Within HISS, YInGe2O7 (space group C2) (+2% biaxial strain in the (001) plane, other dimensions held) is found to have a theoretical minimum direct band gap of 5.473 eV.
rhombohedral SnAu2Sb (space group #166) (ε_biax = -0.75% in the (11-20) plane) was studied in rMS-RPBEl, where its V/N equals 22.7 Å³ per atom.
δ′-NbN (space group #194) was studied in HISS, where its theoretical energy band gap equals 0.00 eV. In the lab, NbN (δ, cubic, Fm-3m) shows a band gap of 0 eV (a metal, no gap).
trigonal Mg2CaAs2O8 (space group #147) was studied in DFT (PBEsol), where its electron effective mass m* equals 0.47 m₀.
Within r2SCAN meta-GGA, orthorhombic Hg3BeSe2Te2 (space group #25) is found to have a formation energy from the elements of -0.27 eV atom⁻¹.
ullmannite-type IrSbS was studied in DD-r²SCANH, where its theoretical minimum direct band gap equals 2.257 eV.
Within r2SCAN meta-GGA, trigonal Mo3TiSi2C6 (space group #156) (+1.5% strain applied along the [0001] axis) is found to have a N(E) within ~0.4 eV of EF of 0.415 states/eV per atom, a strain energy of 2.817 meV atom⁻¹ and a longitudinal stress in uniaxial tension (+) or compression (−) of 4.820 GPa.
Within r2SCAN meta-GGA, Ca3AuN (space group Pm-3m) (-1.2% uniaxial strain along [001]) is found to have a lowest zone-centre optic mode frequency (negative when imaginary) of 72.70 1/cm.
Within DFT (PBEsol), tetragonal Au3Ni (space group #123) is found to have a N(E) within ~0.2 eV of EF of 0.627 states/eV per atom, a Fermi velocity averaged over the Fermi surface of 4.271 10⁵ m/s, a direction-averaged Drude plasma frequency of 5.854 eV, a free-carrier plasma energy in the ab plane of 5.796 eV, a c-axis unscreened plasma energy of 5.967 eV and a ρ × λ (directional average) of 10.05 10⁻¹⁶ Ω m².
Within PET-OMat-S (machine-learned potential), Ta3NbN2 (space group P3m1) is found to have a V/N of 13.6 Å³ per atom.
Within DFT (PBEsol), trigonal Mg2CaSb2 (space group #164) (+3% biaxial (0001) strain at constant perpendicular cell length) is found to have an average nearest-neighbor distance ⟨dNN⟩ of 2.987 Å, a shortest bond length from Sb to its first coordination sphere of 2.908 Å and a longest Sb bond length in the first coordination shell of 3.303 Å.
tetragonal BNbO4 (space group #82) was studied in HSE06 hybrid DFT, where its V/N equals 18.0 Å³ per atom. Experimentally, BNbO4 (I41/amd) has a volume of 8.81 Å³/atom (diffraction).